Calculated properties

## Ga2PSb (No. 115)
PBE0 results
calculated minimum direct band gap: 1.256 eV

## Ti3N2O3 (No. 36), biaxially strained by +2.4% in the (001) plane, cell otherwise fixed
AM05 results
calculated band gap: 1.8 eV

## Bi2As4SeTe8 (No. 8), keeping the Bi2Sb4SeTe8 lattice
r2SCAN+D3(BJ) results
orientationally averaged effective hole mass (harmonic average): 0.494 m_e

## ScInN2 (No. 123), +1% [001] uniaxial strain
PBEsol results
elastic strain energy: 0.890 meV atom⁻¹
applied uniaxial stress (σ > 0 for tension): 2.273 GPa

## rocksalt niobium monocarbide (No. 225), under biaxial strain of -3% in the (111) plane
MEAM (force field) results
remark: without LO-TO splitting
highest-frequency Γ mode without LO–TO splitting: 546 cm^-1
expt.: unstrained NbC (Fm-3m): zone-centre TO phonon 17 THz, or 567 cm⁻¹ (zone-centre optical mode, TO and LO not distinguished)

## MnFePtNi5 (No. 47)
PBEsol results
magnetic moment per atom: 1.2 Bohr magnetons per atom

## Sc3BAl2N6 (No. 38)
PET-MAD-S 1.6 (machine-learned potential) results
remark: without LO-TO splitting
highest-frequency Γ mode without LO–TO splitting: 962 cm^-1

## t-hafnia
LDA results
volume per atom: 11 Å^3/atom
expt.: HfO2 (P21/c): volume 11.53 Å³/atom (diffraction)

## Ga4TeSe3 (P3m1)
PBEsol+D3(BJ) results
orientationally averaged effective hole mass (harmonic average): 0.133 m_e

## TaWN2 (No. 38)
vdW-DF-cx results
N(E) within ~0.4 eV of E_F: 0.374 states/eV per atom

## GaAl2As3 (P3m1)
WC results
volume per atom: 23 Å^3/atom

## WTiSeTe3 (No. 156), under an applied pressure of 1 GPa
LDA results
volume per atom: 23 Å^3/atom

## Cs2SeBr6 (Fm-3m)
HSE06@PBE results
calculated minimum direct band gap: 2.896 eV

## LiHS (Pmc21), -1% uniaxial strain along [010]
HSE06@PBE results
calculated minimum direct band gap: 4.567 eV

## PtPd2NiSi4 (No. 6)
r2SCAN results
N(E) within ~0.2 eV of E_F: 0.276 states/eV per atom

## CoHf2 (No. 225)
SCAN results
formation energy per atom: -0.1 eV atom⁻¹

## face-centered cubic tantalum metal
LDA results
volume per atom: 18 Å^3/atom
expt.: Ta (P-421m): volume 18.44 Å³/atom (295 K, diffraction)

## MnFe7B4 (No. 35)
MACE-MPA-0 (machine-learned potential) results
Hill-averaged shear modulus G_H: 147.3 GPa
VRH-averaged elastic modulus E: 358.4 GPa
ν (Hill average): 0.216
aggregate compressional wave velocity V_P: 7.336 km/s
aggregate shear-wave velocity V_S: 4.415 km/s
θ_D from the mean sound velocity: 700.1 K

## InGaPAs (R3m), +3.6% biaxial strain in the (0001) plane, other dimensions held
r2SCAN results
calculated minimum direct band gap: 0.206 eV

## In5Al3P7As (No. 8)
PBEsol results
calculated band gap: 1.2 eV

## PtCu5 (Cmmm), -1% uniaxial strain along [001]
LDA results
N(E) within ~0.2 eV of E_F: 0.310 states/eV per atom

## Zn4SeTe3 (No. 99)
rev-vdW-DF2 results
formation energy per atom: -0.3 eV atom⁻¹

## MoTeO6 (No. 31)
LDA results
remark: doubtful
N(E) within ~0.4 eV of E_F: 0.176 states/eV per atom

## Pb2ZrTiO6 (P4mm)
PBE results
lattice constant a: 4.002 Å
cell parameter along the c axis: 8.909 Å
ρ: 7.558 g/cc
mean nearest-neighbour distance: 2.068 Å